We ran r2SCAN+U on MnSnGeO₆ (space group P312) and found that its volume is 10.1 Å³/atom.

When PbSe₃ (space group P4̄2₁m) is calculated with r2SCAN+rVV10, the volume is 25.3 Å³/atom.

When Mo2Tc2C (space group R-3m) is calculated with r²SCAN, the volume is 13.3 Å³/atom.

Experiment gives MgTiO3 (R-3) a volume of 10.25 Å³/atom (diffraction). We ran r2SCAN+U on ilmenite MgTiO₃ and found that its volume is 10.3 Å³/atom.

We ran r²SCAN on Ba₂Te₇O₁₆ (space group Cm) and found that its volume is 19.6 Å³/atom.

As measured, Fe2N (P-31m) has a volume of 9.75 Å³/atom (diffraction). When Fe₂N (space group P3̄m1) is calculated with r²SCAN, the volume is 10.2 Å³/atom.

We ran r²SCAN on InGa₂Se₄ (space group Cc) and found that its volume is 27.8 Å³/atom.

When Ti₃C₂O₂ (space group R3̄m) is calculated with r²SCAN, the volume is 10.8 Å³/atom.